Relaxed structures from a DFT study of interstitial Cr in NbO2 (I41/a)

They can include metastable forms and reference structures, such as a clean host or a free molecule. Learned potentials proposed many of the starting structures, and made any amorphous part.

A periodic cell (CrNb32O64, charge +4), relaxed in r2SCAN with forces of up to 0.19 eV/Å left:
97
Lattice="-6.8629 -6.8629 -2.9952 -6.8629 6.8629 -2.9952 0 0 -11.981" pbc="T T T"
Nb -11.983 -1.73 -16.682
O -11.939 0.204 -16.384
Nb -8.695 -2.083 -14.973
O -10.627 -1.906 -14.963
O -7.05 1.595 -14.873
O -10.083 1.703 -14.928
Nb -8.544 -5.047 -13.656
Nb -5.102 -1.644 -13.636
Nb -8.591 1.505 -13.594
O -8.632 -0.447 -13.474
O -11.938 0.319 -13.484
O -5.2 3.144 -13.525
O -8.484 3.607 -13.538
O -5.104 -3.62 -13.446
O -5.137 0.324 -13.444
O -8.588 -3.084 -13.249
Nb -11.913 1.737 -12.161
Nb -8.448 5.099 -12.247
Nb -5.288 -5.124 -12.117
Nb -1.863 -1.787 -12.085
Nb -5.283 1.784 -12.117
O -10.582 -1.703 -11.979
O -6.527 -1.684 -11.997
O -6.468 5.124 -11.982
O -7.199 -5.144 -11.932
O -3.781 -1.723 -11.934
O -7.24 1.733 -11.926
O -9.946 1.807 -11.921
O -3.33 1.82 -11.856
Nb -8.436 -1.666 -11.763
O -5.177 0.298 -10.702
O -5.132 -3.713 -10.518
O -8.582 -3.162 -10.484
O -1.674 -0.286 -10.525
O -8.636 -0.18 -10.458
O -11.942 0.394 -10.493
O -5.322 2.998 -10.363
Nb -5.173 5.084 -10.413
Nb -5.12 -1.66 -10.284
Nb -8.617 1.869 -10.339
O -8.252 3.894 -10.341
O -6.734 -1.73 -9.057
O -10.692 -1.766 -9.041
Nb -4.953 1.243 -8.982
O -7.034 1.628 -8.988
O -3.098 1.628 -9.016
Cr -6.651 3.629 -9.009
O -6.636 5.571 -8.999
O -7.032 -5.142 -8.912
O -3.503 -1.903 -8.908
Nb -8.73 -1.682 -8.932
O -10.11 1.882 -8.947
Nb -5.15 -1.689 -7.704
O -1.733 -0.333 -7.737
O -8.25 3.908 -7.677
O -8.6 -0.14 -7.555
O -11.954 0.388 -7.553
Nb -8.596 1.898 -7.603
O -5.321 3.03 -7.637
Nb -5.194 5.061 -7.597
O -5.177 -3.783 -7.51
O -8.641 -3.201 -7.512
Nb -12.002 -1.581 -7.352
O -5.182 0.276 -7.291
Nb -1.725 1.629 -7.302
Nb -8.42 -1.672 -6.249
Nb -5.337 -5.156 -6.088
O -3.353 1.839 -6.124
O -7.257 -5.147 -5.982
O -6.511 -1.764 -5.993
O -10.454 -1.683 -5.99
O -3.767 -1.725 -6.019
Nb -1.917 -1.28 -6.008
O -9.93 1.745 -6.02
O -7.253 1.708 -6.014
O -6.508 5.227 -6.021
Nb -11.897 1.713 -5.84
Nb -5.295 1.734 -5.795
Nb -8.462 5.135 -5.748
O -8.573 -3.059 -4.701
Nb -1.799 1.629 -4.678
O -5.147 0.169 -4.552
O -5.163 -3.798 -4.53
O -8.584 -0.447 -4.463
O -5.234 3.292 -4.493
O -8.525 3.556 -4.49
Nb -5.159 -1.839 -4.355
Nb -8.614 -5.02 -4.294
O -1.814 -0.327 -4.274
Nb -8.562 1.486 -4.335
Nb -5.034 1.715 -3.168
O -6.984 -5.16 -3.088
O -3.583 -1.86 -3.097
O -6.674 -1.789 -2.966
O -6.667 5.215 -2.976
O -3.129 1.726 -2.92
O -1.738 -0.222 -1.453

A periodic cell (CrNb32O64, charge +2), relaxed in r2SCAN with forces of up to 0.14 eV/Å left:
97
Lattice="-6.8629 -6.8629 -2.9952 -6.8629 6.8629 -2.9952 0 0 -11.981" pbc="T T T"
O -12.028 0.159 -16.488
Nb -8.681 -2.049 -14.997
O -7.062 1.749 -15.032
O -10.6 -1.722 -14.94
O -10.108 1.594 -14.877
Nb -8.547 -5.005 -13.697
Nb -5.111 4.997 -13.663
Nb -5.1 -1.511 -13.573
Nb -8.53 1.54 -13.629
O -5.068 -3.583 -13.468
O -8.577 -0.411 -13.474
O -5.165 0.426 -13.506
O -8.582 3.678 -13.512
Nb -12.043 -1.604 -13.392
O -12.156 0.436 -13.353
O -8.609 -3.054 -13.258
O -5.172 3.047 -13.242
Nb -8.45 5.182 -12.287
Nb -5.252 -5.149 -12.211
Nb -1.851 -1.696 -12.108
O -7.197 -5.155 -11.977
O -6.53 -1.66 -11.971
O -10.583 -1.638 -11.953
Cr -13.523 -0.135 -11.995
O -3.295 1.647 -12.011
O -7.199 1.668 -12.015
O -9.93 1.767 -12.025
O -6.489 5.157 -11.955
O -3.789 -1.635 -11.902
Nb -8.447 -1.658 -11.773
Nb -5.257 1.657 -11.702
O -5.121 -3.764 -10.689
O -8.564 3.803 -10.743
O -1.615 -0.192 -10.58
O -12.19 0.464 -10.594
O -8.643 -3.195 -10.498
Nb -12.076 -1.577 -10.547
O -8.606 -0.19 -10.465
O -5.071 3.156 -10.462
O -5.169 0.208 -10.383
Nb -5.118 -1.829 -10.253
Nb -8.579 1.858 -10.308
O -10.198 1.636 -9.05
O -6.982 1.768 -9.071
O -7.025 -4.984 -9.016
Nb -4.929 -4.705 -8.962
O -6.732 -1.774 -9.026
Nb -8.736 -1.695 -8.976
O -10.689 -1.593 -8.994
O -3.026 1.619 -9.021
Nb -8.776 4.769 -9.023
O -6.632 4.779 -8.984
O -3.5 -1.578 -8.895
Nb -4.99 1.704 -8.865
Nb -5.152 -1.848 -7.675
Nb -8.571 1.858 -7.725
O -8.504 -0.163 -7.59
O -8.606 -3.216 -7.541
O -5.166 0.163 -7.507
O -5.077 3.217 -7.455
O -1.402 -0.409 -7.351
O -12.059 0.207 -7.396
Nb -1.722 1.613 -7.389
O -8.603 3.801 -7.298
O -5.156 -3.787 -7.235
Nb -8.445 -1.663 -6.27
Nb -5.3 1.678 -6.204
O -9.914 1.66 -6.089
O -7.217 -5.169 -6.027
O -6.514 -1.685 -5.962
O -3.778 -1.738 -5.959
O -10.395 -1.648 -5.953
O -3.236 1.592 -5.969
O -7.229 1.699 -5.987
O -6.522 5.178 -5.967
Nb -11.855 1.715 -5.856
Nb -8.49 5.161 -5.761
Nb -5.283 -5.166 -5.683
O -8.548 -3.044 -4.727
O -1.42 -0.416 -4.686
O -5.132 3.073 -4.694
Nb -1.714 1.601 -4.622
O -5.123 -3.66 -4.459
O -8.545 -0.413 -4.458
O -5.186 0.406 -4.45
O -8.646 3.613 -4.505
Nb -8.624 1.513 -4.406
Nb -8.587 -4.987 -4.308
Nb -5.194 -1.522 -4.349
Nb -5.139 5.022 -4.268
O -6.975 -5.059 -3.087
O -3.605 -1.544 -3.104
O -3.114 1.72 -3.043
Nb -5.034 2.06 -2.976
O -6.669 -1.736 -2.93
O -6.716 5.067 -2.934
O -1.681 -0.156 -1.485

A periodic cell (CrNb32O64), relaxed in r2SCAN with forces of up to 0.12 eV/Å left:
97
Lattice="-6.8629 -6.8629 -2.9952 -6.8629 6.8629 -2.9952 0 0 -11.981" pbc="T T T"
Nb -11.863 -1.427 -16.609
O -12.053 0.462 -16.481
O -10.568 -1.689 -14.991
O -10.132 1.525 -15.023
O -6.975 -4.944 -14.896
Nb -8.644 -2.08 -14.94
O -7.09 1.927 -14.763
Nb -8.6 -5.034 -13.652
Nb -5.088 -1.857 -13.671
O -5.281 0.216 -13.576
Nb -8.698 1.436 -13.566
O -8.497 -0.473 -13.47
O -12.067 0.183 -13.461
O -5.02 3.219 -13.533
O -8.942 3.566 -13.523
Cr -6.984 3.558 -13.396
O -5.054 -3.797 -13.227
O -8.569 -3.077 -13.215
Nb -5.261 1.657 -12.224
Nb -8.497 5.122 -12.207
O -6.448 5 -12.072
O -7.218 -5.173 -11.98
O -6.496 -1.713 -12.035
O -10.391 -1.649 -12.003
O -3.786 -1.598 -11.984
O -10.014 1.601 -11.976
O -7.279 1.964 -12.03
Nb -1.803 -1.748 -11.95
O -3.313 1.618 -11.95
Nb -11.969 1.705 -11.884
Nb -5.312 -5.152 -11.714
Nb -8.431 -1.708 -11.672
O -5.112 3.062 -10.735
O -8.739 3.808 -10.674
O -12.122 0.132 -10.567
O -5.13 -3.653 -10.464
O -1.633 -0.212 -10.514
O -5.247 0.434 -10.511
O -8.6 -3.212 -10.435
Nb -5.136 -1.528 -10.402
O -8.494 -0.172 -10.425
Nb -8.668 1.866 -10.26
Nb -5.099 5.002 -10.292
O -6.678 -1.702 -9.181
O -7.099 -5.17 -9.135
O -6.737 4.949 -9.074
O -10.623 -1.661 -9.039
O -3.711 -1.604 -9.001
O -3.129 1.719 -8.973
O -7.034 1.911 -8.98
Nb -5.06 2.043 -9.012
O -10.223 1.661 -8.927
Nb -8.709 4.841 -8.929
Nb -8.664 -1.706 -8.847
Nb -8.622 1.888 -7.666
Nb -5.127 4.975 -7.697
Nb -5.232 -1.521 -7.606
O -5.236 -3.61 -7.527
O -8.551 -3.278 -7.501
O -1.683 -0.41 -7.488
O -8.558 -0.13 -7.517
O -5.217 0.406 -7.535
Nb -11.943 -1.515 -7.388
O -12.056 0.415 -7.421
Nb -1.793 1.5 -7.354
O -5.083 3.032 -7.274
O -8.567 3.831 -7.221
Nb -5.32 -5.193 -6.258
Nb -8.366 -1.69 -6.235
O -3.786 -1.731 -6.059
O -10.399 -1.607 -5.984
O -3.253 1.579 -5.979
O -7.225 1.7 -6.017
O -6.47 5.159 -6.005
O -7.247 -5.198 -5.92
O -6.455 -1.678 -5.902
O -9.938 1.759 -5.907
Nb -5.314 1.688 -5.746
Nb -8.396 5.2 -5.659
O -5.158 -3.808 -4.729
O -8.602 -3.05 -4.707
Nb -1.686 1.522 -4.582
O -1.647 -0.411 -4.532
O -5.094 3.246 -4.483
O -8.462 -0.392 -4.45
O -5.191 0.156 -4.426
O -8.533 3.622 -4.435
Nb -8.578 -4.994 -4.257
Nb -5.07 -1.878 -4.28
Nb -8.554 1.527 -4.337
Nb -4.997 1.706 -3.109
Nb -5.012 -4.795 -3.009
O -6.686 -1.895 -3.015
O -3.488 -1.61 -2.998
O -3.073 1.641 -2.945
O -6.565 4.971 -2.899
O -1.582 -0.163 -1.331

A periodic cell (CrNb32O64, atomic moments summing to 1.8 μB), relaxed in r2SCAN with forces of up to 0.25 eV/Å left:
97
Lattice="-6.8629 -6.8629 -2.9952 -6.8629 6.8629 -2.9952 0 0 -11.981" pbc="T T T"
Nb -11.847 -1.411 -16.618
O -12.065 0.45 -16.473
Nb -8.646 -2.081 -14.965
O -10.568 -1.687 -14.993
O -10.158 1.544 -15.026
O -6.971 -4.97 -14.905
O -7.133 2.002 -14.771
Nb -8.597 -5.009 -13.665
Nb -5.093 -1.881 -13.674
O -5.257 0.157 -13.583
Nb -8.725 1.406 -13.571
O -8.489 -0.472 -13.47
O -12.078 0.163 -13.47
O -5.018 3.242 -13.521
O -8.941 3.564 -13.495
Cr -6.977 3.579 -13.429
O -5.082 -3.827 -13.238
O -8.565 -3.063 -13.231
Nb -5.224 1.628 -12.25
Nb -8.547 5.155 -12.191
O -7.261 2.007 -12.099
O -6.481 4.971 -12.103
O -7.234 -5.168 -11.987
O -10.391 -1.666 -12.019
O -6.505 -1.728 -12.033
O -3.804 -1.623 -11.983
O -10.03 1.594 -11.976
O -3.309 1.613 -11.956
Nb -1.826 -1.726 -11.901
Nb -11.995 1.696 -11.875
Nb -5.324 -5.15 -11.697
Nb -8.44 -1.712 -11.67
O -5.119 3.042 -10.736
O -8.732 3.814 -10.671
O -12.105 0.114 -10.561
O -5.135 -3.648 -10.455
O -1.657 -0.185 -10.506
O -5.257 0.431 -10.519
O -8.609 -3.213 -10.43
Nb -5.146 -1.533 -10.406
O -8.492 -0.161 -10.443
Nb -8.662 1.878 -10.27
Nb -5.099 4.982 -10.297
O -7.108 -5.179 -9.192
O -6.684 -1.69 -9.186
O -6.743 4.945 -9.087
O -10.622 -1.668 -9.046
O -3.728 -1.585 -8.988
O -3.121 1.73 -8.978
O -7.028 1.911 -8.985
Nb -5.063 2.038 -9.009
Nb -8.664 -1.697 -8.856
O -10.209 1.672 -8.938
Nb -8.712 4.848 -8.918
Nb -8.61 1.89 -7.665
Nb -5.129 4.968 -7.707
Nb -5.247 -1.517 -7.592
O -5.236 -3.598 -7.533
O -8.513 -3.273 -7.514
O -1.711 -0.403 -7.478
O -8.552 -0.12 -7.522
O -5.213 0.418 -7.51
Nb -11.939 -1.534 -7.393
O -12.039 0.404 -7.422
Nb -1.817 1.508 -7.365
O -5.084 3.023 -7.262
O -8.548 3.829 -7.21
Nb -5.304 -5.193 -6.263
Nb -8.359 -1.681 -6.243
O -3.787 -1.736 -6.062
O -10.384 -1.594 -5.986
O -7.222 1.696 -5.968
O -6.47 5.15 -6.004
O -7.234 -5.205 -5.886
O -6.452 -1.674 -5.892
O -3.21 1.579 -5.918
O -9.936 1.755 -5.906
Nb -5.289 1.697 -5.711
Nb -8.403 5.198 -5.654
O -5.158 -3.806 -4.734
O -8.589 -3.054 -4.726
Nb -1.616 1.525 -4.551
O -1.621 -0.417 -4.521
O -5.059 3.256 -4.464
O -8.467 -0.395 -4.447
O -5.187 0.145 -4.417
O -8.545 3.657 -4.416
Nb -8.574 -4.991 -4.26
Nb -5.067 -1.87 -4.278
Nb -8.571 1.532 -4.326
Nb -4.993 1.692 -3.057
Nb -5.005 -4.803 -3.024
O -6.691 -1.914 -3.009
O -3.482 -1.628 -2.999
O -3.034 1.657 -2.982
O -6.58 4.968 -2.902
O -1.602 -0.17 -1.344

A periodic cell (CrNb32O64, charge +1, atomic moments summing to 0.9 μB), relaxed in r2SCAN with forces of up to 0.24 eV/Å left:
97
Lattice="-6.8629 -6.8629 -2.9952 -6.8629 6.8629 -2.9952 0 0 -11.981" pbc="T T T"
O -12.023 0.151 -16.486
Nb -8.676 -2.047 -15.002
O -7.061 1.751 -15.042
O -10.589 -1.741 -14.939
O -10.117 1.567 -14.869
O -6.731 5.07 -14.882
Nb -8.549 -5.009 -13.701
Nb -5.114 4.992 -13.657
Nb -5.079 -1.514 -13.573
Nb -8.53 1.528 -13.633
O -5.056 -3.59 -13.467
O -8.527 -0.397 -13.519
O -5.167 0.425 -13.498
O -8.587 3.677 -13.517
O -8.553 -3.06 -13.285
Nb -12 -1.623 -13.331
O -12.233 0.415 -13.333
O -5.178 3.042 -13.233
Nb -8.42 5.18 -12.289
Nb -5.26 -5.158 -12.208
Nb -1.851 -1.702 -12.124
O -7.199 -5.162 -11.983
O -6.481 -1.673 -11.983
O -10.471 -1.601 -12.019
O -7.2 1.69 -12.015
O -3.307 1.654 -12.009
O -9.932 1.754 -12.029
O -3.791 -1.636 -11.878
O -6.489 5.149 -11.944
Nb -8.42 -1.668 -11.775
Nb -5.26 1.653 -11.695
O -5.101 -3.772 -10.69
O -8.577 3.805 -10.741
Nb -11.987 -1.592 -10.597
O -1.626 -0.196 -10.579
O -12.25 0.438 -10.606
O -8.654 -3.223 -10.518
O -8.578 -0.15 -10.474
O -5.2 0.198 -10.375
O -5.079 3.165 -10.447
Nb -8.581 1.865 -10.3
Nb -5.135 -1.837 -10.241
Nb -8.731 -1.689 -9.114
O -3.033 1.624 -9.056
O -6.969 1.779 -9.075
Cr -6.866 -6.854 -8.988
O -7.033 -4.864 -9.019
Nb -4.933 -4.733 -8.96
O -10.207 1.607 -9.045
Nb -8.777 4.735 -9.014
O -6.676 4.881 -8.957
O -6.738 -1.775 -8.904
O -10.677 -1.617 -8.922
O -3.502 -1.603 -8.928
Nb -4.977 1.696 -8.856
Nb -5.127 -1.86 -7.674
Nb -8.571 1.843 -7.734
O -8.505 -0.192 -7.599
O -8.631 -3.156 -7.525
O -5.131 0.155 -7.498
O -5.058 3.233 -7.457
O -1.465 -0.435 -7.372
O -12.084 0.203 -7.395
Nb -1.722 1.6 -7.376
O -8.603 3.778 -7.284
O -5.129 -3.801 -7.233
Nb -8.45 -1.645 -6.276
Nb -5.287 1.675 -6.198
O -9.916 1.642 -6.097
O -7.219 -5.142 -6.029
O -6.509 -1.686 -5.959
O -10.403 -1.644 -5.964
O -3.237 1.607 -5.952
O -7.226 1.678 -5.99
O -6.51 5.169 -5.99
O -3.777 -1.75 -5.944
Nb -11.857 1.708 -5.85
Nb -8.449 5.165 -5.766
Nb -5.289 -5.172 -5.684
O -8.533 -3.035 -4.739
O -5.155 3.067 -4.688
O -1.481 -0.412 -4.639
Nb -1.706 1.631 -4.644
O -5.122 -3.67 -4.456
O -8.542 -0.419 -4.474
O -5.181 0.403 -4.453
O -8.653 3.597 -4.507
Nb -8.63 1.521 -4.401
Nb -8.595 -4.986 -4.316
Nb -5.179 -1.52 -4.341
Nb -5.16 5.015 -4.273
O -6.977 -5.063 -3.091
O -3.592 -1.563 -3.104
O -3.121 1.748 -3.032
Nb -5.032 2.054 -2.97
O -6.648 -1.744 -2.932
O -1.686 -0.145 -1.487

A periodic cell (CrNb32O64, charge +3, atomic moments summing to 2.8 μB), relaxed in r2SCAN with forces of up to 0.17 eV/Å left:
97
Lattice="-6.8629 -6.8629 -2.9952 -6.8629 6.8629 -2.9952 0 0 -11.981" pbc="T T T"
Nb -11.991 -1.58 -16.673
O -11.949 0.361 -16.239
O -6.998 -5.254 -15.012
Nb -8.687 -2.09 -14.986
O -10.604 -1.879 -14.989
O -10.09 1.712 -15.019
O -7.07 1.622 -14.892
O -6.755 5.178 -14.87
Nb -8.573 -5.048 -13.682
Nb -5.089 -1.889 -13.576
Nb -8.613 1.501 -13.615
O -5.217 3.211 -13.559
O -5.121 -3.834 -13.527
O -8.626 -0.428 -13.496
O -5.132 0.222 -13.52
O -11.934 0.259 -13.464
O -8.576 3.61 -13.511
O -8.541 -3.097 -13.276
Nb -5.261 1.731 -12.275
Nb -8.421 5.117 -12.275
Nb -1.844 -1.796 -12.128
Nb -11.928 1.774 -12.067
O -7.193 -5.176 -12.025
O -10.471 -1.79 -12.049
O -6.501 -1.691 -12
O -7.239 1.732 -11.977
O -6.5 5.143 -11.967
O -3.805 -1.725 -11.901
O -9.929 1.819 -11.935
O -3.35 1.811 -11.904
Nb -5.286 -5.086 -11.758
Nb -8.447 -1.686 -11.765
O -5.207 0.383 -10.682
Nb -11.973 -1.74 -10.604
O -5.165 -3.564 -10.468
O -8.504 -3.226 -10.478
O -1.755 -0.282 -10.537
O -8.628 -0.134 -10.459
O -11.877 0.321 -10.475
Nb -8.593 1.872 -10.443
O -5.367 3.004 -10.368
Nb -5.137 5.087 -10.351
Nb -5.143 -1.573 -10.297
O -8.294 3.896 -10.341
Nb -8.745 -1.694 -9.099
Nb -4.946 1.39 -9.003
O -7.126 1.606 -8.961
O -3.088 1.66 -8.986
O -10.031 1.903 -8.986
Cr -6.741 3.555 -8.992
O -7.015 -5.144 -8.86
O -10.676 -1.779 -8.909
O -3.548 -1.819 -8.929
O -6.706 -1.683 -8.919
O -6.674 5.52 -8.947
Nb -5.129 -1.589 -7.658
O -1.748 -0.341 -7.742
O -11.911 0.407 -7.713
O -8.303 3.855 -7.661
O -8.604 -0.19 -7.571
O -5.343 3.05 -7.629
O -5.122 -3.619 -7.489
O -8.581 -3.173 -7.539
Nb -8.632 1.843 -7.529
Nb -12.049 -1.554 -7.288
O -5.17 0.372 -7.316
Nb -1.691 1.613 -7.304
Nb -8.451 -1.686 -6.26
Nb -5.316 -5.077 -6.192
O -3.34 1.844 -6.115
O -7.218 -5.148 -6.002
O -10.421 -1.67 -5.986
O -6.505 -1.721 -5.987
O -3.769 -1.671 -5.976
Nb -1.899 -1.265 -6.006
Nb -11.93 1.377 -5.963
O -9.939 1.667 -6.016
O -7.247 1.697 -6.025
O -6.508 5.198 -6.021
Nb -5.278 1.766 -5.765
Nb -8.446 5.124 -5.767
O -8.521 -3.065 -4.722
Nb -1.793 1.635 -4.682
O -5.161 -3.843 -4.501
O -8.552 -0.459 -4.496
O -5.166 0.197 -4.524
O -8.548 3.528 -4.538
O -5.268 3.276 -4.436
Nb -8.606 -5.029 -4.315
Nb -5.169 -1.885 -4.346
O -1.81 -0.312 -4.269
Nb -8.561 1.484 -4.327
O -3.596 -1.872 -3.105
Nb -5.021 1.717 -3.109
O -6.655 -1.795 -2.953
O -3.106 1.765 -2.952
O -1.772 -0.215 -1.471

A periodic cell (CrNb32O64, charge +6), relaxed in r2SCAN with forces of up to 0.30 eV/Å left:
97
Lattice="-6.8629 -6.8629 -2.9952 -6.8629 6.8629 -2.9952 0 0 -11.981" pbc="T T T"
Nb -11.994 -1.574 -16.59
O -12.328 0.46 -16.613
Nb -8.731 -1.724 -15.172
O -10.217 1.551 -15.072
O -7.104 -4.789 -15.004
Nb -8.804 4.688 -15
O -6.756 -1.728 -14.908
O -10.702 -1.604 -14.926
Nb -5.171 -1.811 -13.651
Nb -8.594 1.789 -13.698
O -8.662 -3.142 -13.488
O -8.582 -0.279 -13.524
O -12.175 0.221 -13.373
O -5.136 0.214 -13.425
O -5.074 3.261 -13.416
O -8.631 3.738 -13.277
O -5.152 -3.77 -13.229
Nb -8.475 -1.706 -12.234
O -9.978 1.631 -12.088
Nb -5.303 1.72 -12.098
O -7.247 -5.093 -12.012
O -3.793 -1.763 -11.953
O -10.526 -1.729 -11.953
Cr -0.168 0.118 -11.984
O -7.226 1.696 -11.97
O -3.173 1.662 -11.965
O -6.515 5.17 -12.015
O -6.562 -1.709 -11.927
Nb -11.897 1.696 -11.824
Nb -8.466 5.168 -11.791
Nb -5.268 -5.202 -11.745
O -1.542 -0.431 -10.618
Nb -1.676 1.594 -10.592
O -5.132 -3.715 -10.474
O -8.627 -3.004 -10.501
O -8.617 -0.38 -10.51
O -12.077 0.149 -10.462
O -5.154 0.328 -10.454
O -8.671 3.606 -10.535
Nb -8.665 1.632 -10.39
O -5.143 3.084 -10.436
Nb -8.599 -5.012 -10.346
Nb -5.185 -1.685 -10.336
Nb -5.205 5.083 -10.334
O -7.051 -5.004 -9.09
O -3.612 -1.564 -9.097
O -7.097 1.665 -9.068
Nb -8.722 -1.681 -8.98
Nb -5.026 1.692 -8.976
O -3.089 1.661 -9.041
O -10.667 -1.652 -8.921
O -6.645 -1.647 -8.913
O -10.14 1.55 -8.873
O -6.712 5.003 -8.868
Nb -8.563 -5.07 -7.633
Nb -5.08 -1.619 -7.585
Nb -8.561 1.697 -7.64
Nb -5.164 5.024 -7.613
O -8.582 -3.074 -7.542
O -8.568 -0.308 -7.522
O -1.688 -0.137 -7.511
O -5.125 3.014 -7.46
O -8.629 3.714 -7.501
O -5.08 -3.602 -7.445
O -5.134 0.394 -7.45
Nb -12.05 -1.578 -7.345
O -12.31 0.432 -7.315
Nb -5.265 -5.155 -6.186
Nb -1.857 -1.692 -6.15
Nb -8.477 5.212 -6.234
O -10.507 -1.631 -6.055
O -7.231 -5.145 -5.971
O -6.501 -1.692 -6.012
O -7.188 1.729 -6.046
O -9.969 1.756 -6.023
O -3.241 1.756 -6.012
Nb -8.435 -1.704 -5.853
O -3.777 -1.629 -5.886
O -6.52 5.114 -5.949
Nb -5.285 1.726 -5.728
O -5.112 -3.74 -4.69
O -8.604 3.772 -4.748
O -8.685 -3.233 -4.563
O -1.592 -0.209 -4.604
O -8.592 -0.198 -4.538
O -5.114 3.175 -4.462
O -5.175 0.29 -4.447
Nb -5.161 -1.786 -4.281
Nb -8.582 1.817 -4.319
O -6.992 1.75 -3.06
Nb -4.959 -4.717 -2.973
O -3.059 1.613 -3.044
O -6.703 4.96 -2.957
O -3.551 -1.566 -2.916
Nb -5.026 1.735 -2.795
O -1.521 -0.469 -1.396
Nb -1.711 1.58 -1.416

A periodic cell (CrNb32O64, charge +5, atomic moments summing to 0.9 μB), relaxed in r2SCAN with forces of up to 0.18 eV/Å left:
97
Lattice="-6.8629 -6.8629 -2.9952 -6.8629 6.8629 -2.9952 0 0 -11.981" pbc="T T T"
Nb -11.98 -1.721 -16.68
O -11.941 0.211 -16.361
Nb -8.683 -2.087 -14.976
O -10.614 -1.902 -14.972
O -7.051 1.592 -14.885
O -10.081 1.691 -14.93
Nb -8.548 -5.065 -13.653
Nb -5.083 -1.626 -13.63
Nb -8.587 1.5 -13.602
O -5.095 -3.617 -13.453
O -8.619 -0.453 -13.473
O -11.943 0.346 -13.469
O -5.207 3.145 -13.533
O -8.483 3.602 -13.538
O -5.148 0.342 -13.437
O -8.593 -3.095 -13.252
Nb -8.441 5.092 -12.244
Nb -5.294 -5.109 -12.108
Nb -1.849 -1.798 -12.097
Nb -11.953 1.761 -12.138
Nb -5.274 1.807 -12.106
O -10.556 -1.7 -11.98
O -6.513 -1.692 -12.003
O -6.463 5.123 -11.974
O -7.205 -5.143 -11.933
O -3.77 -1.712 -11.931
O -7.255 1.73 -11.931
O -9.944 1.799 -11.934
O -3.331 1.817 -11.856
Nb -8.415 -1.685 -11.774
O -5.21 0.311 -10.701
O -5.126 -3.705 -10.511
O -8.58 -3.171 -10.491
O -1.669 -0.297 -10.526
O -8.63 -0.196 -10.455
O -11.924 0.42 -10.478
Nb -8.647 1.833 -10.421
O -5.342 3.007 -10.358
Nb -5.144 5.129 -10.418
Nb -5.106 -1.647 -10.285
O -8.265 3.862 -10.34
O -6.724 -1.742 -9.079
O -10.677 -1.761 -9.035
Nb -4.971 1.271 -8.988
O -3.117 1.602 -9.018
O -7.123 1.653 -8.986
O -10.043 1.888 -8.968
Cr -6.676 3.601 -9.008
O -6.647 5.557 -8.999
O -7.047 -5.148 -8.909
O -3.5 -1.897 -8.9
Nb -8.714 -1.698 -8.919
Nb -5.153 -1.673 -7.701
O -1.731 -0.338 -7.738
O -8.26 3.87 -7.682
O -8.591 -0.141 -7.574
O -11.933 0.398 -7.555
O -5.338 3.046 -7.643
Nb -5.164 5.108 -7.599
O -5.17 -3.772 -7.494
O -8.637 -3.215 -7.504
Nb -8.629 1.866 -7.502
Nb -11.992 -1.576 -7.357
O -5.222 0.294 -7.304
Nb -1.732 1.625 -7.311
Nb -8.417 -1.684 -6.24
Nb -5.347 -5.128 -6.055
O -3.356 1.833 -6.137
O -7.253 -5.158 -6
O -6.507 -1.767 -5.987
O -10.449 -1.678 -5.984
O -3.77 -1.714 -6.026
Nb -1.917 -1.295 -6.014
O -9.938 1.731 -6.001
O -7.261 1.711 -6.005
O -6.496 5.232 -6.028
Nb -11.935 1.708 -5.828
Nb -5.284 1.753 -5.805
Nb -8.449 5.128 -5.757
O -8.558 -3.072 -4.7
Nb -1.816 1.621 -4.678
O -5.15 0.18 -4.571
O -5.136 -3.794 -4.524
O -8.575 -0.452 -4.465
O -5.237 3.297 -4.488
O -8.53 3.547 -4.504
Nb -8.623 -5.036 -4.301
Nb -5.155 -1.815 -4.349
O -1.817 -0.336 -4.284
Nb -8.564 1.479 -4.318
Nb -5.033 1.717 -3.173
O -6.993 -5.164 -3.095
O -3.576 -1.859 -3.099
O -6.66 -1.798 -2.958
O -6.661 5.218 -2.979
O -3.13 1.719 -2.92
O -1.73 -0.228 -1.458
